Ir4Ni4Pd [No. 139] was studied in HSE06, where its formation energy equals 0.00 eV/atom. Hf4TiSSe9 [Cm] was studied in r²SCAN+rVV10, where its formation energy equals -1.52 eV/atom. Within SevenNet-l3i5 (machine-learned potential), hexagonal YGaO3 [No. 185] is found to have a formation energy of -2.71 eV/atom. Co2ZrTi2Ge4 [No. 12] was studied in r²SCAN+rVV10 (remark: doubtful: it includes the strain energy of another functional's geometry), where its formation energy equals -0.55 eV/atom. Cd2ZnHg3S5Te [No. 1] was studied in r²SCAN, where its formation energy equals -0.49 eV/atom. AlGaGe2Se2 [No. 10] was studied in PET-OMat-S+D3(BJ) (machine-learned potential), where its formation energy equals -0.41 eV/atom. Within r²SCAN, Ti8Cd3Cu [No. 12] is found to have a formation energy of -0.06 eV/atom. Within r²SCAN, Ti5Re2Mo [No. 25] is found to have a formation energy of -0.21 eV/atom. GeS2 [Fdd2] was studied in BEEF-vdW (remark: doubtful: it includes the strain energy of another functional's geometry), where its formation energy equals -0.39 eV/atom. Experiment gives GeS2 (P21/c) a formation enthalpy of -125 kJ/mol (at 298 K, by fluorine bomb calorimetry). Zr4ZnCdO [No. 2] was studied in SevenNet-0 (machine-learned potential) (remark: doubtful: it relaxed to a cell whose proportions differ from the given one's by over 8%), where its formation energy equals -0.65 eV/atom. Within r²SCAN+D3(BJ), a sheet of Hf2ZrTiTe8 [C2/m] (1 layer) is found to have a formation energy of -0.85 eV/atom. YHf2Rh3 [No. 123] was studied in r²SCAN, where its formation energy equals -0.92 eV/atom. Within BEEF-vdW, MgZrCo [No. 63] (remark: doubtful: it includes the strain energy of another functional's geometry) is found to have a formation energy of -0.19 eV/atom. Within r²SCAN+SOC, Ta3Nb2VC6 [C2/m] (remark: doubtful: it includes the strain energy of another functional's geometry) is found to have a formation energy of -0.68 eV/atom. NbW3Rh4Ni8 [No. 139] was studied in PBEsol, where its formation energy equals -0.13 eV/atom. SrCaGeS4 [Fdd2] was studied in PBEsol, where its formation energy equals -1.41 eV/atom. Within r²SCAN, V8Au2AlSiB4 [Imm2] is found to have a formation energy of -0.34 eV/atom. Within vdW-DF3-opt2, RuRh3 [No. 139] (remark: doubtful: it includes the strain energy of another functional's geometry) is found to have a formation energy of 0.03 eV/atom. Within PBEsol, Sc3AsS [No. 11] is found to have a formation energy of -1.41 eV/atom. Within HSE06, Zr2MnCu [No. 123] (remark: doubtful: it includes the strain energy of another functional's geometry) is found to have a formation energy of 0.23 eV/atom. SrPd2P4 [I4/mmm] was studied in HSE06 (remark: doubtful: it includes the strain energy of another functional's geometry), where its formation energy equals -0.74 eV/atom. AgCdGaTeSe2 [No. 9] was studied in r²SCAN, where its formation energy equals -0.51 eV/atom. YBiNb2O8 [I-4] was studied in r²SCAN, where its formation energy equals -2.92 eV/atom. In2Al5GaSb2As6 [No. 42] was studied in PBEsol, where its formation energy equals -0.26 eV/atom. Within PET-OMAD-S+D3(BJ) (machine-learned potential), TiSn4S5Se5 [No. 8] (remark: doubtful: it relaxed to a cell whose proportions differ from the given one's by over 8%) is found to have a formation energy of -0.61 eV/atom. Au2Cu3 [Immm] was studied in SG4 (remark: doubtful: it includes the strain energy of another functional's geometry), where its formation energy equals -0.01 eV/atom. Ba2MgAu6Al [No. 166] was studied in HSE06 (remark: doubtful: it includes the strain energy of another functional's geometry), where its formation energy equals -0.57 eV/atom. ZrTi3Au4In8 [No. 139] was studied in r²SCAN, where its formation energy equals -0.32 eV/atom. Within PBEsol, MnCo4Pd [No. 10] is found to have a formation energy of 0.10 eV/atom. Within PET-OMat-S (machine-learned potential), CaY2Au3 [No. 123] is found to have a formation energy of -0.86 eV/atom. Within SevenNet-0 (machine-learned potential), Cr3WB4 [No. 7] is found to have a formation energy of -0.57 eV/atom. Within r²SCAN, Cd2ZnTe3 [No. 5] is found to have a formation energy of -0.56 eV/atom.